DFT results

Compound, Space group, System, Method, Remark, Result, lab value
selenium disulfide (SeS2), C2, -, DFT (LDA), doubtful: it includes the strain energy of another functional's geometry, energy of mixing from S and Se in the P3121 structure 19.46 meV/atom, -
ordered In0.5Ga0.5Te, Pm, -, PBE+D3, doubtful: the gap is so narrow that the bands may be crossed or inverted, calculated band gap 0.09 eV, -
RhCo, P-6m2, "neutral Co vacancy (VCo), supercell size: 36 atoms", DFT (PBE), -, density of states within about 0.4 eV of the Fermi level 1.246 states/eV per atom; spin polarisation near the Fermi level -18.78 %; net spin moment of the cell 43.24 μB; largest spin moment on one atom 2.001 μB, -
ThNi2P2, P4/nmm, "(100) surface, 10.2 Å film", optB86b-vdW, doubtful: it includes the strain energy of another functional's geometry, surface energy 1.51 J/m2, -
ordered Ba0.5Sr0.5Si2, C222_1, "(1 1 0) face, d_slab = 13.3 Å", DFT (r2SCAN), -, ionization potential 3.39 eV, -
TiSiC2, R3m, "(11-20) face, d_slab = 7.9 Å", DFT (PBEsol), -, surface energy 2.12 J/m2, -
PbCdSSe, R3m, "(11-20) face, d_slab = 8.3 Å", HSE06@PBE, -, calculated smallest direct gap 2.469 eV, -
ordered GaP0.6As0.4, I-4m2, "(1 0 0) face, d_slab = 7.9 Å", DFT (PBE), -, surface energy 0.65 J/m2, -
Ba2RuNbO6, P4/mmm, -, DFT (PBEsol), -, lattice constant a 4.043 Å; lattice constant c 7.992 Å; density 7.177 g/cm³; mean distance to the nearest neighbour 2.148 Å; mean distance from Nb to its 6 nearest neighbours 2.000 Å, -
tetragonal strontium titanate, -, "(1 0 0) face, d_slab = 11.0 Å", DFT (r2SCAN), -, electron affinity 3.59 eV, "SrTiO3 (perovskite, Pm-3m): electron affinity 4.1 eV (single crystal)"
Li3Al2, R-3m, -, PET-OMat-S (machine-learned potential), -, volume 16.1 Å³/atom, -
ordered In0.5Ga0.5Sb, P3m1, "(11-20) face, d_slab = 8.9 Å", DFT (r2SCAN), -, electron affinity 3.82 eV, -